Computed values

| Formula | Space group | Case | Functional | Atomic volume [Å³ per atom] | experimental value |
|---|---|---|---|---|---|
| Ni₃Co₃Fe₂ | P4̄m2, no. 115 | +1% biaxial strain parallel to (001) | PET-OMat-S (machine-learned potential) | 11.1 | - |
| In4GaAlSb6 | Cm | - | LDA | 32.1 | - |
| β-PdCu | - | - | PBEsol | 13.0 | volume = 13.34 Å³/atom (diffraction) |
| Ge₄SSe₃ | Cm, no. 8 | - | rev-vdW-DF2 | 22.8 | - |
| Al₂LuN₃ | Immm, no. 71 | - | PBE | 10.4 | - |
| Mg₆S₃SeTe₂ | P3m1, no. 156 | - | PW91 | 27.6 | - |
| GaAl₃N₄ | Pm3̄m, no. 221 | under 6 GPa | PBEsol | 8.4 | - |
| ScNbH2 | Pmmm | - | MACE-MPA-0 (machine-learned potential) | 11.6 | - |
| FeNb₄Si | P4/mcc, no. 124 | - | PBE | 16.1 | - |
| KCsGe₂Cl₆ | P4/mmm, no. 123 | under 1.5 GPa | MACE-MPA-0 (machine-learned potential) | 28.5 | - |
| MoHfN₂ | P3̄m1, no. 164 | - | r²SCAN | 10.9 | - |
| Pb₂Sn₂SSe₃ | Pm, no. 6 | under 2 GPa | optB88-vdW | 28.1 | - |
| SnZrSrBaO₆ | F4̄3m, no. 216 | -0.8% biaxial strain parallel to (001) | PBEsol | 13.8 | - |
| Pb5SnS4Se2 | P1 | +1% biaxial strain in the (001) plane | PET-OMat-S (machine-learned potential) | 28.2 | - |
| cobalt pentlandite (Co₉S₈) | - | +0.75% biaxial strain parallel to (001) | MACE-MPA-0 (machine-learned potential) | 14.0 | unstrained Co9S8 (Fm-3m): volume = 14.39 Å³/atom (diffraction) |
| Ni₂CoHfSi₄ | Pm, no. 6 | - | MACE-MPA-0 (machine-learned potential) | 13.2 | - |
| GaAgPtMg | F4̄3m, no. 216 | under 4 GPa | TPSS | 15.7 | - |
| B2 RhY | Pm3̄m, no. 221 | - | SCAN | 19.8 | volume = 19.77 Å³/atom (diffraction) |
| AlGaN₂ | Pmn2₁, no. 31 | +1.2% axial strain in the [100] direction | PBE | 11.3 | - |
| Hf₂CN | C2, no. 5 | - | PET-OMAD-S (machine-learned potential) | 11.8 | - |
| cubic BSb | - | - | PBE+D3(BJ) | 18.3 | - |
| Zn₄S₃Se | P3m1, no. 156 | - | Stillinger-Weber (force field) | 20.6 | - |
| W₂SSe₃ | P3m1, no. 156 | - | PET-OMat-S+D3(BJ) (machine-learned potential) | 19.3 | - |
| In₃ScN₄ | Pm, no. 6 | - | PET-OMat-S (machine-learned potential) | 15.7 | - |